DFT results

SnTi3S8 (space group No. 166) by HSE06+D3(BJ) => computed band-gap energy 0.53 eV
CdPbCl6 (space group No. 148) by GGA-PBEsol (remark: doubtful: two programs disagree under PBEsol) => directionally averaged hole effective mass (harmonic mean) 2.305 m₀
Nb2V2Pt (space group No. 8) by GGA-PBEsol => computed band-gap energy 0.00 eV
C14H14N4Se4 (space group No. 2) by rVV10 (remark: without LO-TO splitting) => top zone-centre optical mode 3152 cm⁻¹
ReNi7 (space group No. 225) by PBEsol+DMFT => max. long-lived d moment (PM state) 0.471 μB, max. d-shell μ_inst 1.046 μB, quasiparticle mass enhancement factor m*/mb 1.657
LaNiO6Br (space group P312) by HISS (remark: not the ground state) => computed band-gap energy 4.27 eV
2H-NbS2 (space group P63/mmc), +1.5% biaxial strain in the (0001) plane by r2SCAN+D3(BJ) => volume 19.5 Å³ per atom
Cd2CoHgTe4 (space group Pmm2) by r²SCAN => CBM effective mass 0.83 m₀
InMnRh2 (space group No. 123) by PET-OMat-S (machine-learned potential) => ΔEf -0.31 eV atom⁻¹
Sr4Sn3O10 (space group No. 139), +1.6% biaxial strain in the (100) plane by GGA-PBEsol => CBM effective mass 0.28 m₀
IrCuS4 (space group No. 10) by PBE0 => volume 17.7 Å³ per atom
CrCu3 (space group No. 59), +1% biaxial strain in the (001) plane by PET-OMat-S (machine-learned potential) => E_strain 1.654 meV per atom, mean in-plane stress (negative in compression) 2.108 GPa
C4H4N8O2 (space group No. 14), +2.4% uniaxial strain along [001], other dimensions held by HSE06+D3 => computed min. direct gap 3.601 eV, directionally averaged hole effective mass (harmonic mean) 4.426 m₀, E_strain 0.012 meV per atom, longitudinal stress in uniaxial tension (+) or compression (−) 0.556 GPa
PbSiAs2 (space group I-42d), on the lattice of CdSiAs2 by HSE => computed band-gap energy 0.00 eV
TaNbC2 (space group No. 187) by r²SCAN => volume 11.2 Å³ per atom
Nb3VCr2Co2 (space group No. 42) by r²SCAN => volume 13.8 Å³ per atom
Zr2CrMnCo2 (space group Cmcm), -3% biaxial strain in the (100) plane by HSEsol => computed band-gap energy 0.00 eV
K2PbCd2Te4 (space group No. 12), +2% uniaxial strain along [100] by HSE => maximum first-shell bond length around lead 3.852 Å, avg. transverse strain εT -0.328 %
PdRuF6 (space group No. 149) by HSE => net magnetic moment μ 0.00 μ_B/atom
MgNb2Pt9 (space group No. 123) by GGA-PBEsol => ΔEf -0.67 eV atom⁻¹
RhCo6Pt (space group No. 187) by GGA-PBEsol => elastic constant C13 147.6 GPa, elastic constant C33 460.1 GPa, elastic constant C44 105.6 GPa, largest on-site spin moment 1.753 μB, Poisson's ratio from the Hill-averaged bulk and shear moduli 0.309, aggregate compressional wave velocity VP 5.745 km s⁻¹
Zn3P2O8 (space group No. 2), -2.25% uniaxial strain along [010] by GW (G0W0 from r2SCAN) (remark: doubtful: the pseudopotential, basis or grid may have caused an error) => computed band-gap energy 6.12 eV
Li2InGaSe4 (space group No. 121) by r²SCAN => CBM effective mass 0.18 m₀
Cr7Ir (space group No. 123) by MGGAC (remark: doubtful) => net magnetic moment μ 0.34 μ_B/atom
Ag6BiPO8 (space group R3) by r²SCAN => theoretical density 7.153 g/cc, average nearest-neighbor distance ⟨dNN⟩ 1.975 Å, a 8.778 Å, unit-cell edge length c 10.60 Å, average distance from the P site to its 4 nearest neighbors 1.556 Å
GeBiSbTe4, freestanding sheet, +2.4% biaxial strain in its plane by HSE (remark: doubtful) => CBM depth below vacuum 5.21 eV
Al7N2P5 (space group No. 119), on the lattice of Ga7N2P5 by SG4 => CBM effective mass 0.22 m₀
δ-WN (space group P-6m2) by SCAN (remark: doubtful: it includes the strain energy of another functional's geometry) => ΔEf -0.05 eV atom⁻¹; vs experiment: formation enthalpy = -24.5 kJ/mol, or -0.127 eV/atom (δ, WC-type, 298 K)
CoFe3 (space group R-3m) by DFT-LDA => DOS near EF (about ±0.2 eV) 0.867 states/eV per atom, avg. Fermi velocity vF 3.561 10⁵ m/s, spin polarization near the Fermi level -1.55 %, largest on-site spin moment 2.371 μB
Lu4AlSiNO8 (space group P21/c) by MACE-MPA-0 (machine-learned potential) => lowest q = 0 optical phonon frequency ν_opt (minus sign if imaginary) 53.84 cm⁻¹
C7H9NO6S (space group No. 2), at 1 GPa by r2SCAN+D3(BJ) => lowest q = 0 optical phonon frequency ν_opt (minus sign if imaginary) 53.93 cm⁻¹
CO2-III (space group Cmce), at 2 GPa by r2SCAN+D3(BJ) (remark: without LO-TO splitting) => top zone-centre optical mode 2401 cm⁻¹; vs experiment: CO2 (alpha-CO2 (cubic), Pa-3): highest zone-centre phonon = 2344 cm⁻¹ (film, 65 K, infrared transmission spectroscopy)